Crystal, Case, Theory, Remark, Result, experiment
ThCr2Si2-type SrCo2Si2, (001) plane strained biaxially by -1%, MACE-MPA-0 (machine-learned potential), -, strain energy 1.206 meV atom⁻¹; avg. in-plane stress (+ = tension) -1.123 GPa, -
cubic Cu3N, -, DFT-HSE06, without LO-TO splitting, highest-frequency Γ mode without LO–TO splitting 661 1/cm, "Cu3N (cubic anti-ReO3, Pm-3m): highest zone-centre phonon 629.1 cm⁻¹ (film, FTIR reflectivity and transmissivity)"